According to r2SCAN+rVV10, Pb$_{2}$F$_{3}$ (P2$_{1}$/m) has a volume per atom of 17.3 Å3/atom. At the r2SCAN+rVV10 level, BaCaSi (Pnma) shows a volume per atom of 32.6 Å3/atom. According to r2SCAN+U, Cs4Li2Cu4CoAlF24 (P1) has a volume per atom of 14.4 Å3/atom. At the r2SCAN+rVV10 level, Zr$_{3}$Se$_{5}$ (P$\bar{1}$) shows a volume per atom of 24.1 Å3/atom. According to r²SCAN, LiIn$_{2}$Si$_{2}$N$_{5}$ (Cmc2$_{1}$) has a volume per atom of 11.9 Å3/atom. At the r²SCAN level, Co$_{2}$Pd$_{3}$ZnAl$_{3}$ (I4mm) shows a volume per atom of 13.4 Å3/atom. At the r²SCAN level, LaY$_{2}$GaO$_{6}$ (P2$_{1}$) shows a volume per atom of 13.0 Å3/atom. According to r²SCAN, Ti2FeRu (Fm-3m) has a volume per atom of 13.6 Å3/atom. According to r2SCAN+rVV10, Rb$_{5}$K$_{4}$Pt$_{2}$C$_{4}$I$_{5}$ (C2/m) has a volume per atom of 36.3 Å3/atom. At the r2SCAN+U+rVV10 level, TiW$_{2}$O$_{6}$ (P4$_{2}$/mnm) shows a volume per atom of 11.2 Å3/atom. At the r²SCAN level, Co$_{2}$RuO$_{4}$ (Imm2) shows a volume per atom of 10.1 Å3/atom. At the r2SCAN+rVV10 level, GaNbWS$_{5}$ (P$\bar{1}$) shows a volume per atom of 18.2 Å3/atom. According to r²SCAN, LaRuB (Pnma) has a volume per atom of 19.6 Å3/atom. According to r²SCAN, GdV (P$\bar{3}$m1) has a volume per atom of 25.4 Å3/atom. At the r²SCAN level, Ti3C (Fddd) shows a volume per atom of 14.6 Å3/atom. When SbTeI (C2/m) is measured, the volume is 34.63 Å³/atom (diffraction). At the r2SCAN+rVV10 level, SbTeI (P3m1) shows a volume per atom of 36.4 Å3/atom. According to r²SCAN, CsBeVS$_{3}$ (P2$_{1}$/m) has a volume per atom of 23.0 Å3/atom. According to r2SCAN+rVV10, Co$_{2}$Sc$_{2}$Se$_{5}$ (Cm) has a volume per atom of 22.5 Å3/atom. According to r2SCAN+rVV10, La$_{2}$NiSnS$_{6}$ (Cc) has a volume per atom of 21.2 Å3/atom. According to r²SCAN, V$_{15}$WFe$_{32}$Al$_{16}$ (Im$\bar{3}$m) has a volume per atom of 11.4 Å3/atom. At the r2SCAN+U level, LiCuO$_{2}$ (R$\bar{3}$m) shows a volume per atom of 8.6 Å3/atom. Measurements on LaCuO3 (P4/mmm) find a volume of 11.59 Å³/atom (diffraction). According to r2SCAN+U, LaCuO3 (C2/m) has a volume per atom of 14.1 Å3/atom. At the r²SCAN level, ScInF6 (R-3) shows a volume per atom of 15.3 Å3/atom. At the r2SCAN+rVV10 level, Sb$_{2}$Si$_{2}$Te$_{15}$ (P$\bar{3}$1m) (spin polarization neglected) shows a volume per atom of 33.1 Å3/atom.